Crystal; Symmetry; System; Method; Result; experimental value
plumbous sulfate; I4_1/a, tetragonal; -; DFT-PBEsol; V/N 13.1 Å³/atom; -
SrGa2Al2; I4/mmm, tetragonal; -; r2SCAN+rVV10; "flat-surface solar absorptance 42 %; −ε_1/ε_2 at 300 nm 0.91"; -
Pt2CuAg; R-3m, rhombohedral; -; DFT-PBEsol; "e-ph-limited resistivity at 300 K, minimised over current direction 3.26 uOhm cm; ratio of the largest to the smallest principal resistivity 1.50; electron-phonon resistivity at 77 K in the Ziman approximation 0.63 uOhm cm; temperature coefficient of the phonon-limited resistivity at 300 K 0.35 % per K; Drude relaxation time at 300 K 28.6 fs; unscreened plasma energy ħω_p calculated with the PBEsol functional 6.83 eV"; -
Sn3P4; P2_1/c, monoclinic; element: Sn; r2SCAN, initial state alone; "average Sn 3d5/2 binding energy in the initial-state approximation 484.93 eV; maximum Sn 3d5/2 BE difference between sites (initial-state estimate) 0.30 eV"; -
Sc3GaO; Pm-3m; -; DFT-r2SCAN; "crystallographic density D_x 4.49 g/cm³; E_compound − E_competing phases -27 meV per atom; cohesive energy per atom 5.19 eV/atom; total density of states (TDOS) at E_F 0.58 per eV per atom"; -
RbCl5; P6_3/mmc, hexagonal; -; r2SCAN+rVV10; V/N 30.2 Å³/atom; -
germanium(IV) oxide; I4_1/amd, tetragonal; -; DFT-r2SCAN; "conduction-band density of states effective mass 0.295 m₀; minimum directional electron effective mass 0.289 m₀; effective electron mass m_n* in the direction of largest mass 0.322 m₀; minimum same-k energy spacing from the lowest conduction band to the next near the conduction band minimum 3.20 eV; valence-band DOS effective mass 9.361 m₀; minimum eigenvalue of the hole effective-mass tensor 2.192 m₀"; -
Be4H3Cl5; P2, monoclinic; -; DFT-r2SCAN; formation energy from the elements -1.01 eV/atom; -
Hg4NbCl6; P-31m; -; r2SCAN+rVV10; formation energy from the elements -0.98 eV/atom; -
cubic trilithium nitride; -; -; DFT-HSE06; calculated minimum direct band gap 5.70 eV; -
Cs4W3Mo3O20; C2; -; DFT-r2SCAN; V/N 19.6 Å³/atom; -
Na4SrAs2; R-3m, rhombohedral; -; r2SCAN+rVV10; magnetic moment 0.00 μ_B/atom; -
Ca3In; Pm-3m, cubic; -; DFT-PBEsol; formation energy from the elements -0.24 eV/atom; -
L12 yttrium trialuminide; -; wavelength: 633, thickness: 10; DFT-PBE; "CIE 1976 colour parameter b* 1; C* 3; flat-surface solar absorptance 36 %; daylight transmission through a film of thickness 10 nm 10 %; width of the energy window where the principal components of Re ε differ in sign 0.00 eV"; -
Rb3Co2H9; P-3m1, trigonal; -; DFT-r2SCAN; V/N 13.2 Å³/atom; -
CaB2C6; P6/mmm; -; r2SCAN+rVV10, for the best-conducting or the mean polarisation; energy of the lowest-lying plasmon mode for the most conducting or the mean polarization 3.47 eV; -
Li4Pt3Si; R32, rhombohedral; -; r2SCAN+rVV10; V/N 14.0 Å³/atom; -
LiSn; I4_1/amd, tetragonal; -; r2SCAN+rVV10; "crystallographic density D_x 5.01 g/cm³; E_compound − E_competing phases 50 meV per atom; cohesive energy per atom 2.84 eV/atom; total density of states (TDOS) at E_F 0.27 per eV per atom"; -
elemental iodine; Cmcm, orthorhombic; -; r2SCAN+rVV10; magnetic moment 0.00 μ_B/atom; -
Mg2Rh2BeZn; P4/mmm, tetragonal; -; DFT-r2SCAN; "crystallographic density D_x 6.43 g/cm³; E_compound − E_competing phases 150 meV per atom; total density of states (TDOS) at E_F 0.35 per eV per atom"; -
MgPd2Ga; Fm-3m, cubic; -; DFT-PBEsol; "crystallographic density D_x 8.67 g/cm³; total density of states (TDOS) at E_F 0.39 per eV per atom"; -
Ba3TaCuAs4; Pmc21; -; DFT-HSE06; V/N 31.1 Å³/atom; -
PrOs2B2; Fddd, orthorhombic; -; PET-OMat, quasi-harmonic to first order (on a structure that the potential relaxed and DFT didn't); "average linear thermal expansion coefficient at 300 K (machine-learning potential) 3.1 10⁻⁶/K; average coefficient of linear thermal expansion between 300 and 1000 K from a machine-learned interatomic potential 4.0 10⁻⁶/K; Grüneisen parameter γ at 300 K (MLIP) 0.76; linear thermal expansion coefficient along the a axis at 300 K from a machine-learning potential 11.4 10⁻⁶/K; α_b (300 K, MLIP) 0.4 10⁻⁶/K; MLIP-predicted c-axis CTE at 300 K -2.4 10⁻⁶/K"; -
BiTeBr; P3m1; -; HSE06+D3; calculated band gap 1.59 eV; band gap 0.6 eV (polar trigonal layered, optical spectroscopy)